First-principles data

compound  space group  case  experiment  method  remark  ω_max(Γ) [cm⁻¹]
CaMgZn4As4  P2/m  -3.6% biaxial strain in the (001) plane, other dimensions held  -  PBEsol  without LO-TO splitting  258
α-nickel monosulfide  P63/mmc  -  NiS (R3m): highest zone-centre phonon 370 cm⁻¹ (Raman)  CHGNet 0.3.0 (machine-learned potential)  without LO-TO splitting  127
Ru3Cu  Pmm2  -  -  PBEsol  without LO-TO splitting  258
MgZn6Se7  R3m  -  -  PET-MAD-S 1.6+D3(BJ) (machine-learned potential)  without LO-TO splitting  342
AuAgAl intermetallic  R3m  -  -  PET-OMAD-S (machine-learned potential)  without LO-TO splitting  299
In2PAs  P-4m2  -  -  rev-vdW-DF2  without LO-TO splitting  283
magnesium zinc oxide (MgZnO2)  Pmn21  +1.6% (001) biaxial strain  -  PBE  without LO-TO splitting  518
wurtzite MgTe  P63mc  +2.4% biaxial strain in the (0001) plane, other dimensions held  -  PBEsol  without LO-TO splitting  245
collapsed tetragonal CaFe2As2  I4/mmm  -0.8% biaxial strain in the (110) plane  -  PBEsol  without LO-TO splitting  341
MoSSe  P63mc  +2.4% (0001) biaxial strain  MoSSe (Janus 2H-type monolayer, P3m1): highest zone-centre phonon 444 cm⁻¹ (monolayer, 10 K, Raman)  GFN1-xTB (tight binding)  doubtful: it relaxed to a cell whose proportions differ from the given one's by over 8%; without LO-TO splitting  354
hafnium niobium carbide (HfNbC2)  P4/mmm  -  -  PBE  without LO-TO splitting  612
barium zirconium niobium oxide (Ba2ZrNbO6)  Fm-3m  -  -  SevenNet-l3i5 (machine-learned potential)  without LO-TO splitting  708
wurtzite SiGe  P63mc  -  Si0.5Ge0.5 (diamond-type random alloy, Fd-3m): highest zone-centre phonon 490 cm⁻¹ (film, 300 K, Raman scattering)  PW91  without LO-TO splitting  399
zinc-blende aluminum arsenide  F-43m  under +4.5% shear between [110] and [001]  unstrained AlAs (zinc blende, F-43m): highest zone-centre phonon 363 cm⁻¹ (Raman)  PBEsol  without LO-TO splitting  358
B2 AlSc  Pm-3m  under biaxial strain of +4.5% in the (111) plane, other dimensions fixed  -  PBEsol  without LO-TO splitting  282
Re2Al intermetallic  I4/mmm  -  -  PET-OMAD-S (machine-learned potential)  without LO-TO splitting  361